Computed values

At the PBEsol+D3(BJ) level, a 2D slab of rhombohedral ordered InTe0.5Se0.5 (R3m, no. 160) (layer count 1) shows a calculated smallest direct gap of 1.210 eV. At the revTPSS level, the (100) surface plane of orthorhombic ordered Cd0.5Hg0.5S (Pmn21, no. 31) (t_film = 12.7 Å) shows a calculated smallest direct gap of 1.247 eV. According to DFT-LDA, a 2D slab of trigonal ordered GaSe0.5S0.5 (P3m1, no. 156) (layer count 1) has a calculated smallest direct gap of 2.251 eV. At the PBE+D4 level, the (11-20) surface plane of rhombohedral ordered Cs0.5Rb0.5H (R-3m, no. 166) (t_film = 4.3 Å) shows a calculated smallest direct gap of 2.333 eV. In experiments on bulk ZrO2 (monoclinic, P21/c), the smallest direct gap is 5.3 eV (electron energy loss spectroscopy). According to rSCAN, the (100) surface of anatase-type ZrO2 (I41/amd) (10.1 Å film) has a calculated smallest direct gap of 4.420 eV. At the HSE06@PBE level, trigonal ordered In0.5Ga0.5S (P-3m1, no. 164) shows a calculated smallest direct gap of 1.791 eV. Experimentally, LaCuOS (P4/nmm) has a band gap of 3.1 eV. At the SCAN level, LaCuOS (P-6m2) shows a calculated smallest direct gap of 0.259 eV. At the optB88-vdW level, a sheet of BiSbTe3 (R-3m) (1 layer) shows a calculated smallest direct gap of 1.040 eV. At the HSE06@PBE level, the (010) surface plane of monoclinic Ge1 N4 Si2 (P21/m, no. 11) (t_film = 4.5 Å) shows a calculated smallest direct gap of 1.885 eV. According to RPBE, the (11-20) surface plane of rhombohedral germanium monotelluride (t_film = 12.7 Å) has a calculated smallest direct gap of 0.755 eV. According to PBE+D3, a sheet of Janus SnSSe (P3m1) (4 layers) has a calculated smallest direct gap of 0.835 eV. In experiments on bulk InN (P63mc), the band gap is 0.7 eV (photoluminescence). At the r2SCAN0 level, the (11-20) surface plane of hexagonal indium(III) nitride (t_film = 10.7 Å) shows a calculated smallest direct gap of 1.915 eV. Experiment gives bulk MgTe (F-43m) a band gap of 3.67 eV (2 K). According to DFT (PBE), the (10-10) surface plane of NiAs-type magnesium telluride (t_film = 14.5 Å) has a calculated smallest direct gap of 1.516 eV. According to r2SCAN+D4, a (100) slab of In2 N1 P1 (approximately 8 Å thick, indexed in the unit cell of the ordered structure) has a calculated smallest direct gap of 1.193 eV. At the HSE06@PBE level, cubic Cs2TeCl6 (cesium hexachlorotellurate) (Fm-3m, no. 225) shows a calculated smallest direct gap of 3.491 eV. Experimentally, bulk ZnSnO3 (R-3) has an optical gap of 3.7 eV (at an unstated temperature, by optical absorption). According to HSE06@PBE, the (100) surface of ZnSnO3 (C2/m) (6.3 Å film) has a calculated smallest direct gap of 2.244 eV. According to WC, the (100) surface of Ba2CdAs2 (Cmc21) (4.6 Å film) has a calculated smallest direct gap of 1.129 eV. When SiO2 (P42/mnm) is measured, the optical gap is 8.75 eV (single crystal, 290 K, optical absorption threshold). According to PBE+D3, orthorhombic tridymite (SiO2) (C2221) has a calculated smallest direct gap of 5.773 eV. According to rev-vdW-DF2, GeSiO4 (Cmmm) has a calculated smallest direct gap of 2.721 eV. At the DFT (PBE) level, the (11-20) surface plane of rhombohedral ordered GaP0.5Sb0.5 (R3m, no. 160) (t_film = 6.2 Å) shows a calculated smallest direct gap of 0.373 eV. Experiment gives Si3N4 (c (cubic), Fd-3m) a band gap of 4.8 eV. According to DFT-LDA, beta-Si3N4 (P63/m) has a calculated smallest direct gap of 4.243 eV. According to HSE06@PBE, the (11-20) surface plane of rhombohedral Bi1 Na1 S1 Se1 (R3m, no. 160) (t_film = 4.1 Å) has a calculated smallest direct gap of 3.061 eV. According to LAK, the (010) surface plane of orthorhombic Ag1 K2 S4 Ta1 (Fddd, no. 70) (t_film = 10.1 Å) has a calculated smallest direct gap of 2.077 eV. At the BLYP level, the (11-20) surface plane of trigonal As1 Ga3 P1 Sb1 (P3m1, no. 156) (t_film = 8.1 Å) shows a calculated smallest direct gap of 1.294 eV.